DFT results

At the PET-MAD-S 1.6 (machine-learned potential) level, orthorhombic BaCaCdP₂ in Cmc2₁, no. 36 shows a Hill-averaged shear modulus GH of 31.60 GPa, a Hill Young's modulus EH of 77.60 GPa, an isotropic Poisson ratio (VRH) of 0.228, a polycrystalline longitudinal elastic wave velocity vl of 4.510 km s⁻¹, a polycrystalline transverse sound velocity of 2.678 km s⁻¹ and a Debye temperature (elastic) of 296.1 K. At the BEEF-vdW level, monoclinic AlGa₅N₃P₃ in Cm, no. 8 shows a density of states within about 0.4 eV of the Fermi energy of 0.081 states/eV per atom and an E_mix (ref. Al₂NP and Ga₂NP, both R3m) of 13.40 meV atom⁻¹. At the DFT (LDA) level, monoclinic BiS₆Sb₃ in Cm, no. 8 shows a formation energy of -0.5 eV atom⁻¹. According to PET-MAD-S 1.6 (machine-learned potential), Fr2KSbH2F4 in I4/mmm has a lowest optical-branch frequency at the BZ center (negative for an imaginary mode) of -94.73 cm-1. At the TM level, tetragonal Cs₂I₄Se in I4/mmm, no. 139 (-1.5% equibiaxial strain in (001)) shows an energy difference ΔE with respect to the unstrained lattice of 1.144 meV atom⁻¹ and an average in-plane normal stress (+ tensile, − compressive) of -0.238 GPa. At the SevenNet-0 (machine-learned potential) level, orthorhombic Hf₃O₈Pb in Immm, no. 71 (-3% equibiaxial strain in (001)) shows an energy difference ΔE with respect to the unstrained lattice of 35.80 meV atom⁻¹ and an average in-plane normal stress (+ tensile, − compressive) of -15.73 GPa. At the DFT-r2SCAN level, AlSb (-1.5% equibiaxial strain in (110)) (remark: without LO-TO splitting) shows a top zone-centre optical mode of 324 cm-1. Experiment gives unstrained AlSb (F-43m) a highest zone-centre phonon of 319 cm⁻¹ (infrared reststrahlen reflectivity). At the DFT-HSE06 level, hexagonal AgAlY in P6̄2m, no. 189 (with the lattice vectors of YCuAl) shows a density of states within about 0.2 eV of the Fermi energy of 0.325 states/eV per atom. At the DFT-r2SCAN level, trigonal ordered Sn₀.₅Ge₀.₂₅Si₀.₂₅ in P3m1, no. 156 (+1.5% equibiaxial strain in (112̄0)) shows a density of states within about 0.2 eV of the Fermi energy of 0.211 states/eV per atom, an average vF of 4.580 10⁵ m/s, an energy difference ΔE with respect to the unstrained lattice of 4.072 meV atom⁻¹ and an average in-plane normal stress (+ tensile, − compressive) of 1.653 GPa. At the DFT (LDA) level, tetragonal ordered Mg₀.₂Cd₀.₈S in I4̄m2, no. 119 shows a me* of 0.14 m0. According to PET-OMat-S (machine-learned potential), Sc2CoIn in Cmmm has a V/N of 19 A^3/atom. According to DFT-r2SCAN, orthorhombic Cu₂In in Cmcm, no. 63 has a lowest optical-branch frequency at the BZ center (negative for an imaginary mode) of 79.49 cm-1. At the DFT-PBEsol level, beta-NaFeO2-type MgN₂Si ([100] axis strained uniaxially by -2.4%) (remark: without LO-TO splitting) shows a top zone-centre optical mode of 950 cm-1. Experimentally, unstrained MgN2Si (wurtzite-derived orthorhombic, Pna21) has a highest zone-centre phonon of 1026 cm⁻¹ (powder, Raman). According to DFT-r2SCAN, cubic CrMnNb₂ in Fm3̄m, no. 225 ([001] axis strained uniaxially by +2%) has a density of states within about 0.2 eV of the Fermi energy of 0.830 states/eV per atom, an average vF of 3.940 10⁵ m/s, an energy difference ΔE with respect to the unstrained lattice of 5.935 meV atom⁻¹ and an applied uniaxial stress (σ > 0 for tension) of 6.583 GPa. According to DFT-PBEsol, Ta2Pd in P4/nmm has a lowest optical-branch frequency at the BZ center (negative for an imaginary mode) of 81.74 cm-1, a ρab (phonon-limited, 300 K) of 18.23 μΩ cm, a 300 K lattice-scattering resistivity along c of 34.25 μΩ cm, a dimensionless electron–phonon coupling λel-ph of 0.535 and an electronic mean free path ℓ at 300 K of 5.065 nm. At the DFT-HSE06 level, triclinic BCu₂GaSe₃Te in P1, no. 1 shows a formation energy of -0.4 eV atom⁻¹.